Simulation summary

Formula; Symmetry; System; experimental value; Method; Cell volume per atom [Å3/atom]
tungsten dinitride; P6₄22, no. 181; -; WN2 (R-3m): volume 13.18 Å³/atom (diffraction); r²SCAN+D3(BJ); 21
half-Heusler TiIrAs; F4̄3m, no. 216; -1% biaxial strain in the (001) plane; -; DFT (r2SCAN); 17